[r2SCAN] Sc2Se2Te [Immm, no. 71], biaxially strained by -1% in the (001) plane: electron band mass = 0.58 mₑ
[r2SCAN] Ag10Au2AlIn3 [Pmmm, no. 47]: formation energy per atom = -0.06 eV atom⁻¹
[rev-vdW-DF2] In2ZrI6 [R-3, no. 148]: atomic volume = 40.1 A^3/atom
[HSE06] NaCuIn2Se4 [C2, no. 5] (remark: doubtful: it includes the strain energy of another functional's geometry): ΔE relative to the I-42m configuration = -6.780 meV atom⁻¹
[PBEsol+SOC] LaFeO3 [Imma, no. 74]: maximum local spin moment = 3.651 μB, maximum absolute site-resolved orbital moment m_orb = 0.027 μB; vs lab value: LaFeO3 (orthorhombic perovskite, Pnma): ordered moment = 3.9 μB (for Fe)
[HSEsol] Ti2Ag3 [I4/mmm, no. 139], at 15 gigapascals: DOS within ~0.2 eV of E_F = 0.408 states/eV per atom, spin polarization near E_F = -2.80 %, maximum local spin moment = 0.860 μB
[PET-OMAD-S (machine-learned potential)] In5AlAs4Sb2 [P3m1] (remark: without LO-TO splitting): ω_max(Γ) = 344 cm^-1
[MACE-MPA-0 (machine-learned potential)] Mn2Fe3Al3 [Pmmm, no. 47] (remark: doubtful: it relaxed to a cell whose proportions differ from the given one's by over 8%): incompressibility = 118 GPa
[r2SCAN] RuNi2Cu3 [Pm, no. 6], biaxially strained by -1% in the (010) plane: lattice parameter a = 4.351 angstrom, b lattice parameter = 2.545 angstrom, lattice constant c = 6.164 angstrom, D_calc = 9.956 g/cm^3, mean nearest-neighbour distance = 2.468 angstrom, minimum first-shell coordination distance d_min of Ni = 2.463 angstrom
[r2SCAN] SrNiPb2 [Cmcm, no. 63]: formation energy per atom = -0.35 eV atom⁻¹
[vdW-DF-cx] LaLi5 [F-43m, no. 216]: atomic volume = 23.1 A^3/atom
[HSE06] WTiSn2Se8 [C2/m, no. 12], using the WTiSn2S8 cell parameters: DOS within ~0.4 eV of E_F = 0.310 states/eV per atom